## thallium niobium selenide Tl3NbSe4 [I-43m], cell parameters taken from Tl3VSe4
DFT-HSE06 results
calculated minimum direct band gap: 2.702 eV

## cubic ZnIn2S4 [Fd-3m]
HSE06@PBE results
calculated minimum direct band gap: 2.458 eV
expt.: ZnIn2S4 (hexagonal, P63mc): band gap 2.4 eV (powder, UV-vis diffuse reflectance)

## CO2 [P43212]
PBE+D3(BJ) results
calculated minimum direct band gap: 6.789 eV

## CaMgGe [F-43m], -3% biaxial strain in the (111) plane
DFT-r2SCAN results
calculated minimum direct band gap: 1.338 eV